Simulation summary

[vdW-DF] Ag₆In₂BiSb (space group P-6m2): density of states within about 0.2 eV of the Fermi energy = 0.385 states/eV per atom
[PET-OMat-S (machine-learned potential)] Nb₂Mn (space group P-3m1): volume per atom = 15.8 Å^3/atom
[HSE06] HfPd2In (space group P4/mmm), +1.5% uniaxial strain along [100]: lowest zone-center optical phonon frequency (negative if imaginary) = 81.59 cm^-1
[PBEsol] Ir₆CoNi (space group C2/m), 120-degree spiral spin configuration (remark: doubtful): largest atomic spin magnetic moment = 0.296 Bohr magnetons, ΔE with respect to the parallel-spin start = 5.112 meV per Co atom
[MACE-MPA-0 (machine-learned potential)] Cu2In2SnSb (space group R3m), on the lattice of Au2In2SnSb: Voigt–Reuss–Hill shear modulus = 8.93 GPa, aggregate Young's modulus Y (VRH) = 24.37 GPa, elastic stiffness coefficient c11 = 40.62 GPa, elastic stiffness coefficient c12 = 21.78 GPa, elastic stiffness coefficient c13 = 25.96 GPa, elastic stiffness coefficient c33 = 42.76 GPa
[r²SCAN] SrO (space group Pm-3m), at 20 GPa: volume per atom = 13.0 Å^3/atom; vs experiment: SrO (Fm-3m) at ambient pressure: volume 17.18 Å³/atom (diffraction)
[PET-OMAD-S (machine-learned potential)] Pb₄SSe₂Te (space group Imma), Imma site ordering, fraction of unlike pairs = 62%: volume per atom = 29.2 Å^3/atom
[PBEsol] Zr₂TiV₆Mn₃ (space group Immm): volume per atom = 13.8 Å^3/atom
[PBEsol] BaSnZrTiO₆ (space group P4mm), -2.25% (001) biaxial strain: electron effective mass = 0.79 m₀
[HSE06] CdHg₃Zn₃Te₇ (space group R3m), +2.4% (0001) biaxial strain: calculated direct gap E_g,dir = 0.726 eV
[HISS] Zr₃Co₃Zn₂Hg (space group Amm2), -4.5% (001) biaxial strain: magnetization M = 0.37 μ_B/atom
[r²SCAN] NbZnNO (space group P4/nmm): E_form = -0.79 eV/atom
[rev-vdW-DF2] HgGeS (space group P3m1): median ħω of optical transitions = 3.125 eV
[TPSS] AuPd5Sn6 (space group P-3m1): density of states within about 0.4 eV of the Fermi energy = 0.408 states/eV per atom
[optB88-vdW] HgCdSTe (space group R3m): lowest zone-center optical phonon frequency (negative if imaginary) = 17.82 cm^-1
[PBEsol] Fe₄PtPdNi₂ (space group Cmmm) (remark: without LO-TO splitting): highest optical phonon frequency at Γ = 267 cm^-1
[r²SCAN] CoPdGeSi₃ (space group R3m): E_form = -0.24 eV/atom
[PBE0@PBE] WTeO₆ (space group Cmmm), -0.8% (100) biaxial strain: calculated direct gap E_g,dir = 3.705 eV
[HSE06] Si₃GeSn₂ (space group P3m1), (0001) plane strained biaxially by -3%, remaining dimensions unchanged: calculated band gap E_g = 0.00 eV
[PBEsol] Fe₃Pt₂ (space group P6₃/mmc) (remark: doubtful: the cell is unstable against strain in DFT): elastic stiffness coefficient c11 = 124.7 GPa, elastic stiffness coefficient c12 = 160.3 GPa, elastic stiffness coefficient c13 = 164.4 GPa, elastic stiffness coefficient c33 = 260.6 GPa, elastic stiffness coefficient c44 = 20.78 GPa
[PBEsol] Mg₂TaN₃ (space group C2/c), +1.5% [010] uniaxial strain, lateral dimensions fixed: hole effective mass (harmonic mean over directions) = 0.592 m₀, E_strained − E_unstrained = 1.562 meV atom⁻¹, uniaxial stress σ (positive in tension) = 2.910 GPa
[GW (G0W0@HSE06)] Ge₄Zn₂O₄Br₃Cl (space group P1), under an applied pressure of 8 GPa: calculated band gap E_g = 3.17 eV
[MACE-MPA-0 (machine-learned potential)] Ca₃HfGeO₇ (space group I4mm): lowest zone-center optical phonon frequency (negative if imaginary) = -99.93 cm^-1
[LDA] HfTi₂SSe₅ (space group P3m1) (remark: doubtful: it includes the strain energy of another functional's geometry): E_form = -1.23 eV/atom